rhombohedral Sr4HfO6 (R-3c, No. 167); an optimally tuned hybrid (PBE-based, with a spin-orbit correction); min. direct gap minus Eg (optimally tuned hybrid DFT): 0.00 eV
monoclinic Cu2ZnSnTe2Se2 (C2, No. 5); r²SCAN+rVV10; mean atomic volume: 25.4 Å^3/atom
monoclinic MgAu2F8 (P2_1/c, No. 14); r²SCAN+rVV10; mean atomic volume: 13.3 Å^3/atom [measured: volume = 14.02 Å³/atom (diffraction)]
orthorhombic TiGe (Pnma, No. 62); r2SCAN; bulk modulus: 136 GPa
monoclinic NiGeO3 (C2/c, No. 15); r²SCAN+U+rVV10; bulk modulus: 155 GPa
triclinic Be2(BO3)(OH)·H2O (P1, No. 1); HSE06; calculated Eg: 7.48 eV
cubic Zr2MoPd (Fm-3m, No. 225); r2SCAN; calculated Eg: 0.00 eV
monoclinic MgTeO4 (P2_1/c, No. 14), (011)-oriented surface; HSE06, as a correction to r²SCAN+rVV10; ionization energy I from DFT-HSE06: 9.18 eV; EA (HSE06, most stable surface): 5.57 eV